Mn13Al4Sb2Si2O28 (C2/m): theory against experiment

Volume
- calculated, r2SCAN+U: 11.66 Å³/atom
- lab: 11.74 Å³/atom (diffraction)